HSE06@PBE gives substitutional calcium on the barium site (Ca_Ba) in Ba₂ZrPbO₆ (space group Fm3̄m, No. 225) (1 in every 8 substituted) a theoretical maximum gap around the Fermi energy of 4.110 eV and a theoretical occupied-unoccupied gap of 4.110 eV.
HSE06@PBE gives WMoSe₃Te (space group P3m1, No. 156) a theoretical maximum gap around the Fermi energy of 1.102 eV and a theoretical occupied-unoccupied gap of 1.102 eV.
HSE06@PBE predicts that sillimanite (Al₂SiO₅) (space group Pnma, No. 62) has a theoretical maximum gap around the Fermi energy of 7.087 eV and a theoretical occupied-unoccupied gap of 7.087 eV. Experimentally, Al2SiO5 (Pnma) has a band gap of 9.1 eV (single crystal, XPS valence edge plus core-level electron energy loss onset).
r2SCAN gives substitutional gallium on the silicon site (Ga_Si) in zinc-blende carborundum (1 in every 27 substituted) (remark: doubtful: the moment doesn't fit the electron count, so bands are partly filled on this k-mesh) a theoretical maximum gap around the Fermi energy of 1.581 eV and a theoretical occupied-unoccupied gap of 0.000 eV. Measurements on undoped SiC (3C, F-43m) find a band gap of 2.2 eV (298 K).